Calculated properties

CuSe<sub>2</sub>O<sub>5</sub> (space group C2/c, No. 15), (010) biaxial strain, ε = +0.75% by LDA+U (remark: not the ground state) => largest atomic spin magnetic moment 0.000 μ_B; vs experimental value: unstrained CuSe2O5 (monoclinic, C2/c): ordered moment 0.52 μB (single crystal, for Cu, 6 K, single-crystal neutron diffraction)
WP (space group I4<sub>1</sub>md, No. 109) by MACE-MPA-0 (machine-learned potential) => mean atomic volume 14.2 A^3/atom; vs experimental value: WP (Pnma): volume 14.39 Å³/atom (diffraction)
PtSe<sub>2</sub>, nanosheet, biaxially strained in plane by +1% by GFN1-xTB (tight binding) => elastic strain energy 1.747 meV atom⁻¹, average in-plane stress (tensile positive) 0.686 N/m
KCaCO3F (space group P-6m2), +1% biaxial strain in the (0001) plane by r2SCAN => lattice strain perpendicular to the (0001) planes -0.452 %